First-principles data

Calculations on LiSb2AsO8 (space group Cmmm) with HSE06 yield a calculated band gap of 2.56 eV. With r²SCAN+rVV10, we obtain for CaSe2Tl2Xe (space group No. 166) a calculated band gap of 1.91 eV. Calculations on Ga2Pd6Pr3 (space group No. 229) with r2SCAN (remark: 4f levels left out) yield a calculated band gap of 0.00 eV. Calculations on Cd2OCl2 (space group P-3m1) with HSE06 yield a calculated band gap of 2.52 eV. Calculations on Ba2O6TiZr (space group No. 225) with HSE06 yield a calculated band gap of 3.87 eV. Experimentally, Ba2O6TiZr (alloy, Pm-3m) has a band gap of 3.3 eV (diffuse reflectance). With r²SCAN+D4, we obtain for Cu2HfTe4Zn (space group No. 111) a calculated band gap of 1.25 eV. With r²SCAN+rVV10, we obtain for As2BaCaNa2 (space group No. 129) a calculated band gap of 0.65 eV. With HSE06, we obtain for chalcopyrite As2MgSn a calculated band gap of 1.29 eV. Calculations on CPbZr2 (space group No. 194) with r²SCAN+rVV10 yield a calculated band gap of 0.00 eV. With PBE, we obtain for PtV8 (space group No. 164) a calculated band gap of 0.00 eV. Calculations on LuRh2Ta7 (space group No. 123) with r2SCAN yield a calculated band gap of 0.00 eV. With PBE, we obtain for B4LuNi (space group No. 65) a calculated band gap of 0.00 eV.